formula; symmetry; system; method; remark; result; experimental value
ReMo3S8; P-6m2; -1.2% (0001) biaxial strain; r²SCAN+D3(BJ); -; theoretical Eg 0.00 eV; -
NbTiC2; P4/mmm; -; DFT-PBE; without LO-TO splitting; highest-frequency Γ mode without LO–TO splitting 606 1/cm; -
ordered Hg3Sb1.5As0.5; R-3m; -; DFT (r2SCAN); doubtful; electronic density of states near the Fermi level (within about 0.2 eV) 0.422 states/eV per atom; -
Fe2PdNiB2; Fmm2; -; PET-OMat-S (machine-learned potential); without LO-TO splitting; highest-frequency Γ mode without LO–TO splitting 483 1/cm; -
ordered AlIn0.5Ga0.5S3; P-6m2; -; MACE-MPA-0 (machine-learned potential); -; softest optical mode frequency at q = 0 (negative if unstable) -176.5 1/cm; -
VYSe2Te2; P-6m2; -; DFT (LDA); -; net magnetic moment μ 0.00 μB per atom; -
ZnBeSTe; Cm; +1.6% (001) biaxial strain; DFT-PBEsol; -; V/N 20.7 Å3/atom; -
ordered Ga0.5Al1.5O3; Cm; uniaxially strained by +2% along [100], zero transverse strain; WC; -; theoretical direct gap Eg,dir 3.506 eV; Ga0.5Al1.5O3 (alloy, R-3c): band gap = 7.88 eV (film, XPS energy-loss onset)
P2S5; Fdd2; -; DFT-PBE; -; theoretical direct gap Eg,dir 1.561 eV; -
In2CdF4; I4/mmm; -; DFT-PBEsol; -; V/N 18.4 Å3/atom; -
Zn3PbS4; P3m1; -; DFT-PBEsol; -; mh* (harmonic average over directions) 0.592 m₀; -
SnBaS3; R3m; -; DFT-PBE; -; enthalpy of formation -0.67 eV per atom; -
Ge2InSbTe5; Cm; +1.5% biaxial strain in the (100) plane; DFT-PBE; -; theoretical direct gap Eg,dir 0.381 eV; -
VTaN2; P-6; uniaxial [1-100] strain of -0.75%; PET-OMAD-S (machine-learned potential); -; "strain energy 0.623 meV per atom; uniaxial stress σ (positive in tension) -2.704 GPa"; -
CdBa2B6O12; R-3; -; HSE06@PBE; -; theoretical direct gap Eg,dir 6.378 eV; -
Co4Ni4CN; P4/mmm; -; MACE-MPA-0 (machine-learned potential); -; "G_VRH 81.07 GPa; polycrystalline Young's modulus (Hill) 215.4 GPa; C11 371.2 GPa; C12 127.7 GPa; C13 131.9 GPa; C33 361.6 GPa"; -